First-principles data

Q: What does PET-OMAD-S (machine-learned potential) give for TaNbC2 (P4/mmm)?
A: The G_VRH is 142.2 GPa, the isotropic Young's modulus in the Voigt–Reuss–Hill (VRH) scheme is 366.7 GPa, the frequency of the highest optical mode at Γ in the computed cell is 607.7 cm^-1, the ΔH_mix relative to TaC (Fm-3m) and NbC (Fm-3m) is -4.204 meV/atom, the polycrystalline Poisson's ratio ν (Hill average) is 0.289 and the polycrystalline longitudinal elastic wave velocity v_l is 6.527 km s⁻¹.

Q: What does PBEsol give for B2NP (P3m1, #156) (+0.8% uniaxial strain along [1-100])?
A: The G_VRH is 188.9 GPa, the isotropic Young's modulus in the Voigt–Reuss–Hill (VRH) scheme is 440.2 GPa, the ΔE vs. the undeformed cell is 0.726 meV/atom, the uniaxial tensile stress (negative in compression) is 3.386 GPa, the polycrystalline Poisson's ratio ν (Hill average) is 0.166 and the polycrystalline longitudinal elastic wave velocity v_l is 12.21 km s⁻¹.

Task: estimate the WC result for Cs2AgBiBr6 double perovskite.
Answer: G_VRH 10.00 GPa, isotropic Young's modulus in the Voigt–Reuss–Hill (VRH) scheme 26.74 GPa, elastic constant C11 51.05 GPa, elastic constant C12 15.52 GPa and elastic constant C44 6.67 GPa
Experimentally, Cs2AgBiBr6 (Fm-3m) has a Young's modulus of 22.6 GPa, a C11 of 40.2 GPa (single crystal, 293 K, Brillouin light scattering), a C12 of 19.4 GPa (single crystal, 293 K, Brillouin light scattering) and a C44 of 8.56 GPa (single crystal, inelastic X-ray scattering).

Task: estimate the PET-OMAD-S (machine-learned potential) result for TiTaNb2C4 (I-4m2, #119).
Answer: G_VRH 154.7 GPa, isotropic Young's modulus in the Voigt–Reuss–Hill (VRH) scheme 390.6 GPa, elastic constant C11 578.5 GPa, elastic constant C12 124.5 GPa, elastic constant C13 121.2 GPa and elastic constant C33 575.1 GPa